First-principles data

Calculations on Na2HgMnCl6 (R3, No. 146) (magnetic moments reversed on every other (0001) plane) with PBEsol yield an average volume per atom of 23.5 Å³ per atom.

Calculations on CoPd2Cu4 (R3m, No. 160) with EAM (force field) yield an average volume per atom of 12.8 Å³ per atom.

With rSCAN, we obtain for δ-VN an average volume per atom of 8.7 Å³ per atom. Measurements on it find a volume of 8.82 Å³/atom (293 K, diffraction).

With PBEsol, we obtain for TaZnGa2 (P4/mmm, No. 123) an average volume per atom of 15.2 Å³ per atom.

Calculations on brownmillerite Ba2In2O5 ((001) plane strained biaxially by +0.5%) with r2SCAN yield an average volume per atom of 17.2 Å³ per atom. In the lab, unstrained Ba2In2O5 (Ima2) shows a volume of 16.97 Å³/atom (diffraction).

Calculations on Nb2RuIrO8 (Imm2) (+0.5% biaxial strain in the (001) plane) with PBEsol yield an average volume per atom of 11.2 Å³ per atom.

With r2SCAN, we obtain for Sc6S2OSe6 (Imm2, No. 44) an average volume per atom of 31.1 Å³ per atom.

With CHGNet 0.3.0 (machine-learned potential), we obtain for Ruddlesden–Popper Sr3V2O7 an average volume per atom of 13.0 Å³ per atom.

Calculations on Mo2Al3 (I4/mmm, No. 139) ((001) plane strained biaxially by -2.4%) with r2SCAN yield an average volume per atom of 14.9 Å³ per atom.

With MACE-MPA-0+D3(BJ) (machine-learned potential), we obtain for YLuCd2P2O2 (P2/m, No. 10) an average volume per atom of 17.8 Å³ per atom.

With PET-OMAD-S (machine-learned potential), we obtain for GaH3 (R-3c, No. 167) (at 10 GPa) an average volume per atom of 7.0 Å³ per atom.

Calculations on Sc3GaO (Pmmm, No. 47) with HSE06 yield an average volume per atom of 16.8 Å³ per atom.

Calculations on CaAl2ZrO6 (R3) with HSE06 yield an average volume per atom of 10.2 Å³ per atom.

Calculations on Mg2Au2Ga (Immm, No. 71) with PET-OMat-S (machine-learned potential) yield an average volume per atom of 19.4 Å³ per atom.

Calculations on Ir2InB (Cmcm, No. 63) (+1% axial strain in the [010] direction) with r2SCAN yield an average volume per atom of 13.9 Å³ per atom.

Calculations on Au2CO3 (P21/m, No. 11) with PBEsol yield an average volume per atom of 13.6 Å³ per atom.